Calculated properties

In the lab, TiO2 (Pbcn) shows a band gap of 3.18 eV (powder, nanostructure, valence-loss EELS and UV-VIS diffuse reflectance). According to HSE06, alpha-PbO2-type TiO2 has a computed band gap of 4.20 eV.
According to r²SCAN, Pb3O2I2 (space group C2/m) has an electronic permittivity by r2SCAN of 6.13.
According to r²SCAN, the (001) face of tetragonal TlLaThN2 (space group I4mm) has a surface energy of 0.49 J/m².
At the r²SCAN level, CsBaRh4Ge4 (space group P4/nmm) shows an energy of formation of -0.65 eV per atom.
According to r²SCAN, the (110) face of tetragonal Rh2CdGe (space group P4/mmm) has a surface energy of 1.35 J/m².
Experiment gives Li2CO3 (C2/c) an optical gap of 7.5 eV (roughly, between 7.1 and 7.6 eV by the onset's assumed shape, at 295 K, by reflection electron energy loss spectroscopy). At the HSE06 level, zabuyelite (Li2CO3) shows a computed least direct gap of 7.25 eV.
According to r²SCAN, rhombohedral BaCeO3 has a net moment of 0.00 μB per atom.
At the r²SCAN level, NaAgSc2O4 (space group R-3m) shows a volume of 12.1 Å³ per atom.